First-principles data

When ZnO (P63mc) is measured, the band gap is 3.4 eV. We ran PBE+D4 on wurtzite ZnO (space group P63mc) and found that its computed bandgap is 0.70 eV.

We ran PET-OMAD-S (machine-learned potential) on HfWN2 (space group P-6m2) (remark: without LO-TO splitting) and found that its maximum zone-center phonon frequency (no LO-TO splitting) is 587 cm⁻¹.